Computed values

AlInCdO₄ in R3m, #160, (11-20)-oriented surface, 6.7 Å film by PBEsol+D3(BJ) -> ionization energy 6.0 eV
TiMg₂SiO₆ in Cm, #8 by MACE-MPA-0 (machine-learned potential) -> formation energy per atom -2.9 eV atom⁻¹
Ti₃ZrHf₂N₆ in P2/m, #10 by PW91 (remark: doubtful: it includes the strain energy of another functional's geometry) -> formation energy per atom -2.0 eV atom⁻¹
Zn4S3Te in P3m1, (11-20) surface, 9.8 Å film by DFT-PBEsol -> calculated band-gap energy 1.7 eV
GeSi9C2 in Cm, Al substituting for Si (site 4 of 9), 1 in 18 by r²SCAN+SOC -> N(E) within ~0.4 eV of EF 0.115 states/eV per atom
ScGaIn2O6 in R3 by DFT-PBEsol (remark: doubtful) -> hole effective mass mh* harmonically averaged over directions 1.862 m0
Cd₂STe in R3m, #160, neutral S vacancy (site 1 of 2), 32-atom cell, from the pure elements by PET-MAD-S 1.6 (machine-learned potential) -> defect formation energy 3.1 eV
GaIn₃As₄ in P-43m, #215, neutral As vacancy, 32-atom cell by DFT-PBE -> calculated largest spacing between adjacent energy levels near the Fermi level 0.423 eV, calculated energy gap between occupied and unoccupied states 0.000 eV [expt.: undoped In0.75Ga0.25As (alloy, F-43m): band gap 0.57 eV (12 K, band-to-band photoluminescence peak)]
α-ZrNI, two-dimensional structure, 2 layers by r²SCAN+rVV10 -> electron affinity χ 4.4 eV
CuNaCl₂ in P3m1, #156 by DFT-PBE -> formation energy per atom -1.1 eV atom⁻¹
Si₅Ge₃Sn₂ in Cm, #8, P-for-Si substitution (site 4 of 5), 1 in 15 by DFT (LDA) (remark: doubtful) -> net spin magnetic moment per cell 0.122 Bohr magnetons, largest on-site spin moment 0.008 Bohr magnetons
GeCrTe₃, Al-for-Cr substitution in a sheet, 1 in 6 by DFT-PBE -> ionization energy 5.1 eV
Ag2CuSn in P21/m by DFT (LDA) -> N(E) within ~0.2 eV of EF 0.245 states/eV per atom
ZnMgO₂ in R-3m, #166, neutral interstitial O, under -1.6% of biaxial strain in the (0001) plane ({111} on the underlying cubic axes), 28-atom cell, from the pure elements by MACE-MPA-0+D3(BJ) (machine-learned potential) -> defect formation energy 2.2 eV
GaIn₃Se₃S in Cm, #8 by rev-vdW-DF2 -> hole effective mass mh* harmonically averaged over directions 0.197 m0
CuAl4 in Immm, neutral Cu vacancy, 35-atom cell by DFT-PBEsol -> mean outward displacement of first-shell atoms from the defect site -0.006 Å, maximum change in position of a host atom 0.070 Å
η-Ta₂N₃ by DFT-PBEsol -> V/N 10 A^3/atom
Co₄NbTi in F-43m, #216, Sn-for-Nb substitution, 1 in 4 by DFT-PBEsol -> substitution energy E_sub 0.3 eV
Zn₄MgO₅ in R-3m, #166, neutral Mg vacancy, 40-atom cell by AM05 (remark: doubtful: the moment doesn't fit the electron count, so bands are partly filled on this k-mesh) -> net spin magnetic moment per cell 1.89 Bohr magnetons, largest on-site spin moment 0.148 Bohr magnetons
Ga₃Al₅Te₃Se₃S₂ in Pm, #6 by DFT (LDA) (remark: doubtful: it includes the strain energy of another functional's geometry) -> enthalpy of mixing ΔH_mix from the Pm end members Ga₈Te₃Se₃S₂ and Al₈Te₃Se₃S₂ -18.69 meV/atom
AlGaInP₃ in P3m1, #156, (11-20)-oriented surface, 4.0 Å film by DFT-r2SCAN (remark: doubtful: it includes the strain energy of another functional's geometry) -> E_surf 0.7 J/m²
InAlPO₅ in P1, #1 by r²SCAN+rVV10 (remark: doubtful: it includes the strain energy of another functional's geometry) -> formation energy per atom -2.5 eV atom⁻¹
GaIn₂Sb₃ in P3m1, #156, neutral In antisite on the Sb site (next to 4 In), 24-atom cell, from the pure elements by PBE+D3 (remark: doubtful: it includes the strain energy of another functional's geometry) -> defect formation energy 1.2 eV
WZnO₄ in C2/c, #15, two-dimensional structure, 2 layers by HSE06@PBE -> calculated band-gap energy 5.2 eV